Simulation summary

In2CaS3O (Cm) was studied in DFT (PBEsol), where its mean distance from the In site to its 6 nearest neighbours equals 2.534 Å.

Within SevenNet-0 (machine-learned potential), PbNb2 (I4/mmm) (remark: without LO-TO splitting) is found to have a top optical phonon of 167 cm⁻¹.

Within DFT (PBEsol), Mg2Rh2Ge (C2/m) is found to have a density of states within about 0.4 eV of the Fermi level of 0.426 states/eV per atom.

Within MS2, SnIrZrLi (F-43m) is found to have a theoretical smallest direct gap of 2.067 eV.

Experimentally, PtS2 (P-3m1) has a highest zone-centre phonon of 343 cm⁻¹ (film, Raman). Within r2SCAN meta-GGA, PtS2 (Fd-3m) (remark: without LO-TO splitting) is found to have a top optical phonon of 354 cm⁻¹.

Within MACE-MPA-0 (machine-learned potential), NbTaSr2O7 (Cm) is found to have a volume of 18.5 Å³ per atom.

Within HSE12s, Ti2GeC (R3m) is found to have a volume of 13.1 Å³ per atom.

Within DFT (PBEsol), Sn2Ag2LaBa (P-3m1) is found to have a resistivity times mean free path, ρλ (in the basal plane) of 28.32 10⁻¹⁶ Ω m², a resistivity times mean free path, ρλ (along c) of 53.12 10⁻¹⁶ Ω m², a Poisson's ratio (Hill average) of 0.257, a longitudinal speed of sound in a polycrystal of 3.504 km/s, a transverse speed of sound in a polycrystal of 2.004 km/s and an elastic Debye temperature of 218.0 K.

Within r2SCAN meta-GGA, Ba3Sc2Cu2O5Te2 (I4/mmm) is found to have a hole mass (harmonic mean over directions) of 0.623 m_e.

BaKAs (F-43m) was studied in WC, where its mean electron mass equals 0.22 electron masses.

Within MS1, SnCu2Mg (P4/mmm) is found to have a volume of 16.0 Å³ per atom.

Within PET-OMat-S (machine-learned potential), HgBr3 (C2) is found to have a volume of 44.0 Å³ per atom.

Within PET-OMat-S (machine-learned potential), Ta2Si3Ge5 (R3m) is found to have a lowest optical phonon at the zone centre (negative if imaginary) of -26.82 cm⁻¹.

PNSe (P32) was studied in SevenNet-l3i5 (machine-learned potential) (remark: without LO-TO splitting), where its top optical phonon equals 1130 cm⁻¹.

Sc2S3 (R-3) (at 1 GPa) was studied in DFT (PBEsol) (remark: without LO-TO splitting), where its top optical phonon equals 356 cm⁻¹.

Within HISS, Ti3Sb (Pm-3n) is found to have a density of states within about 0.4 eV of the Fermi level of 1.153 states/eV per atom and a highest zone-centre vibration of the computed cell of 359.0 cm⁻¹.